DFT results

## hafnium germanate (HfGeO4) in No. 88, (001) facet, 7.9 Å film
HSE06@PBE results
calculated band gap Eg: 5.18 eV

## ordered In0.5Al0.5P in No. 115, Si_{Al} center, 1 in 8
PBE results
remark: doubtful
energy of substitution: 2.05 eV

## ordered Mg0.25Cd0.25Zn0.5O in No. 6, F_{O} center (next to 1 Cd, 2 Mg and 1 Zn), 6.25% F
PBE results
cell length a: 4.765 Å
lattice parameter b: 3.354 Å
c-axis lattice parameter: 6.769 Å
mean distance between the dopant and its 4 nearest neighbours: 2.242 Å
ΔV_atom/V_atom: 1.600 %

## AgNi in No. 123
PW91 results
net magnetization: 0.16 μB per atom

## niobium diphosphide (NbP2) in No. 12, (100) facet, 7.7 Å film
PBEsol results
average nearest-neighbor distance: 2.382 Å
slab thickness between the outermost nuclei: 6.176 Å
shortest interatomic contact: 2.177 Å

## Mg4SO3 in No. 221
PBEsol results
remark: doubtful: it includes the strain energy of another functional's geometry
heat of formation: -2.12 eV atom⁻¹

## CoTa2 in No. 140, Fe_{Co} center, under -1% of biaxial strain in the (001) plane, 25% Fe
optB88-vdW results
mean density of states in a window of roughly ±0.4 eV centred on EF: 0.970 states/eV per atom

## ordered W0.5Mo0.5Te2 in No. 187
r2SCAN results
calculated largest eigenvalue gap in the neighborhood of the Fermi level: 0.855 eV
calculated ε(lowest unoccupied) − ε(highest occupied): 0.855 eV

## ordered Ge0.5Si0.5O2 in No. 113, (001) facet, 16.7 Å film
HSE06 results
EA: 4.92 eV

## ordered AlTe0.5S0.5, ultrathin sheet
optB86b-vdW results
remark: doubtful
EA: 3.91 eV

## ordered Ni2Hf0.5Zr0.5Si2 in No. 65
PBE results
mean density of states in a window of roughly ±0.4 eV centred on EF: 0.548 states/eV per atom

## ecandrewsite (zinc metatitanate), (10-11) facet, 8.4 Å film
r2SCAN results
EA: 3.83 eV

## Fe5Mn in No. 12, (100) facet, 10.2 Å film
PBEsol results
electron work function: 4.37 eV

## Sn2GeW3O15 in No. 8
SevenNet-l3i5 (machine-learned potential) results
bulk modulus: 143 GPa

## ordered Li2CdSi0.5Ge0.5O4 in No. 6
PBEsol results
remark: doubtful
hole conductivity effective mass (directional harmonic mean): 2.040 m₀

## TiZrBiNaO6 in No. 8
PBEsol results
remark: doubtful: it includes the strain energy of another functional's geometry
E_mix (ref. NaBiTi2O6 and NaBiZr2O6, both C2/m): 4.590 meV/atom

## Mg2SSe in P3m1, (11-20) surface, 6.2 Å film
PBE+D3(BJ) results
EA: 3.28 eV

## Zn2MgS2Se in No. 156, (11-20) facet, 7.9 Å film
PET-OMAD-S (machine-learned potential) results
E_surf: 0.42 J m-2

## Ag2Th in No. 191, (11-20) facet, 4.8 Å film
PBEsol results
electron work function: 4.03 eV

## ordered AlP0.4As0.6 in No. 119
r2SCAN results
remark: doubtful
average electron effective mass: 0.37 m₀

## Sn4Cu3Au in No. 12, (010) facet, 4.3 Å film
LDA results
remark: doubtful: it includes the strain energy of another functional's geometry
E_surf: 1.07 J m-2

## Mo3S4Se2 in No. 8
PET-MAD-S 1.6+D3(BJ) (machine-learned potential) results
mean atomic volume: 18.8 Å³/atom

## ZrRuP in Pnma
PBE results
mean density of states in a window of roughly ±0.4 eV centred on EF: 0.551 states/eV per atom

## CsCNS in Pnma
PBEsol results
calculated band gap Eg: 4.32 eV

## zinc-blende aluminium arsenide, Cd_{Al} center, 1 in 27
PBE results
calculated largest eigenvalue gap in the neighborhood of the Fermi level: 1.369 eV
calculated ε(lowest unoccupied) − ε(highest occupied): 0.000 eV
measured: undoped AlAs (F-43m): band gap = 2.2 eV (298 K)

## hexagonal cadmium monosulfide, (11-20) facet, 8.3 Å film
PBEsol results
EA: 4.26 eV
measured: CdS (P63mc): electron affinity = 4.8 eV (single crystal, photoemission)

## HfSTe in No. 156, ultrathin sheet, 2 layers
PBE+D3(BJ) results
average nearest-neighbor distance: 2.653 Å
vertical distance between the top and bottom atoms: 9.499 Å
average interlayer distance d: 6.266 Å

## In2ScYN4 in No. 123, neutral V_{N} center (next to 2 In and 4 Y), 32-atom cell
PBEsol results
remark: doubtful
mean density of states in a window of roughly ±0.4 eV centred on EF: 0.093 states/eV per atom

## WC-type niobium(III) nitride in No. 187, (11-20) facet, 5.9 Å film
PBEsol results
average nearest-neighbor distance: 2.103 Å
slab thickness between the outermost nuclei: 4.198 Å
shortest interatomic contact: 2.045 Å

## BiPd3SbSe2 in No. 12
RPBE results
mean density of states in a window of roughly ±0.4 eV centred on EF: 0.356 states/eV per atom
E_mix (ref. Pd3Bi2Se2 and Pd3Sb2Se2, both C2/m): -12.85 meV/atom

## orthorhombic PtSi in Pnma, Zn substituting for Pt, 12.5% Zn
LDA results
cell length a: 5.551 Å
lattice parameter b: 3.600 Å
c-axis lattice parameter: 5.910 Å
mean distance between the dopant and its 10 nearest neighbours: 2.630 Å
ΔV_atom/V_atom: 0.012 %

## AgCrS2 in R3m, under -2% of biaxial strain in the (0001) plane
PBEsol results
cell length a: 3.406 Å
c-axis lattice parameter: 20.32 Å
measured: unstrained AgCrS2 (R3m): a = 3.496, c = 20.53 Å (diffraction)